Simulation summary

A15 Mo3Ge
functional: PBE
density: 9.828 g/cm³
mean distance to the nearest neighbour: 2.552 Å
lattice constant a: 4.957 Å
mean distance from the Mo site to its 14 nearest neighbours: 2.880 Å
experiment: density 9.7 g/cm³ (cubic), a = 4.93 Å (cubic)

BaZrIn6 (space group P4/mmm), -1% uniaxial strain along [001]
functional: LDA
density of states within about 0.2 eV of the Fermi level: 0.503 states/eV per atom

ordered AlP0.25As0.75 (space group Amm2, orthorhombic)
functional: PBEsol
remark: without LO-TO splitting
highest zone-center phonon frequency: 400 cm-1

InAlP2 (space group P3m1)
functional: PBE
volume: 24 Å³/atom

Zn3MgHg2Se6 (space group Cc, monoclinic)
functional: PBEsol
mean electron effective mass: 0.06 m_e

Zn2CdO3 (space group P3m1, trigonal), using the MgZn2O3 cell parameters
functional: LDA
mean distance to the nearest neighbour: 1.912 Å
mean distance from the Cd site to its 4 nearest neighbours: 2.078 Å

MgZnO2 (space group Cm), +1.2% uniaxial strain along [010]
functional: PBE
hole mass (harmonic mean over directions): 0.826 m_e

Al2Hf5C3 (space group R-3m, rhombohedral), P = 12 GPa
functional: PBE
volume: 15 Å³/atom

Cr2CoO4 (space group F-43m, cubic), biaxial ε∥ = -0.75%, (111) plane
functional: rigid-ion Morse (force field)
volume: 10 Å³/atom
experiment: unstrained Cr2CoO4 (Fd-3m): volume 10.34 Å³/atom (diffraction)

SnHfO4 (space group I4_1/a, tetragonal)
functional: PBEsol
theoretical smallest direct gap: 3.152 eV

Pb5CdO6, free-standing 2D crystal, in-plane uniaxial ε = +0.5%, ⊥ shortest lattice translation
functional: PBEsol
remark: doubtful
ionization energy: 4.6 eV

monoclinic ZrO2 (space group P2_1/c, monoclinic), biaxial ε∥ = -3%, (001) plane
functional: PBEsol
lattice constant a: 4.974 Å
lattice constant b: 5.056 Å
lattice constant c: 5.451 Å
density: 6.039 g/cm³
mean distance to the nearest neighbour: 2.039 Å
shortest distance from Zr to its first shell of neighbours: 2.000 Å
experiment: ZrO2 (P21/c): a = 5.148, b = 5.203, c = 5.316 Å (on the paper's own axes); unstrained ZrO2 (baddeleyite, P21/c): density 5.69 g/cm³ (specific gravity of pigment)

ordered Sn0.5Si0.5O2 (space group P2_1, monoclinic), biaxial ε∥ = -0.5%, (010) plane
functional: PBE
remark: doubtful
hole mass (harmonic mean over directions): 4.380 m_e

FeMnTe2 (space group P-3m1, trigonal), biaxial ε∥ = -1%, (0001) plane
functional: PBEsol
density of states within about 0.2 eV of the Fermi level: 0.618 states/eV per atom
spin polarisation near the Fermi level: -2.33 %
largest spin moment on one atom: 3.383 μB
energy relative to the unstrained cell: 1.976 meV/atom
mean in-plane stress, positive in tension: -1.551 GPa

In2Ba2O5 (space group Pmm2, orthorhombic)
functional: LDA
remark: doubtful: it includes the strain energy of another functional's geometry
energy relative to the Ima2 structure: 56.47 meV/atom

InGa2PBi2 (space group P3m1, trigonal)
functional: PBEsol
density of states within about 0.2 eV of the Fermi level: 0.181 states/eV per atom

Ge3S2Te (space group P-3m1, trigonal)
functional: PET-MAD-S 1.6 (machine-learned potential)
elastic constant C44: 53.02 GPa
Poisson's ratio (Hill average): 0.233
longitudinal speed of sound in a polycrystal: 4.620 km/s
transverse speed of sound in a polycrystal: 2.727 km/s
elastic Debye temperature: 320.5 K

PtSmSi3 (space group I4mm, tetragonal), biaxial ε∥ = -0.5%, (001) plane
functional: PBE
strain normal to the (001) plane: 0.445 %

hcp Mg, biaxially strained by +3% in the (10-10) plane, cell otherwise fixed
functional: PBE+D3(BJ)
density of states within about 0.2 eV of the Fermi level: 0.418 states/eV per atom
energy relative to the unstrained cell: 10.77 meV/atom
mean in-plane stress, positive in tension: 2.409 GPa

Ga2SrSe4 (space group Cccm, orthorhombic), biaxial ε∥ = +2.4%, (010) plane
functional: GLLB-SC
mean electron effective mass: 0.43 m_e

NaCl-type GaSb
functional: LDA
volume: 23 Å³/atom

CaCdAl (space group P-62m)
functional: WC
remark: doubtful: it includes the strain energy of another functional's geometry
formation energy: -0.3 eV/atom

ordered In0.5Ga0.5N (space group Pmc2_1, orthorhombic), under uniaxial strain of +1.5% in the [010] direction
functional: PBEsol
lattice constant a: 3.322 Å
lattice constant b: 5.932 Å
lattice constant c: 5.431 Å
density: 6.597 g/cm³
mean distance to the nearest neighbour: 2.003 Å
shortest distance from N to its first shell of neighbours: 1.946 Å

Hf3S4Se2, free-standing 2D crystal, in-plane εxx = εyy = -1.5%
functional: GLLB-SC
hole mass (harmonic mean over directions): 0.252 m_e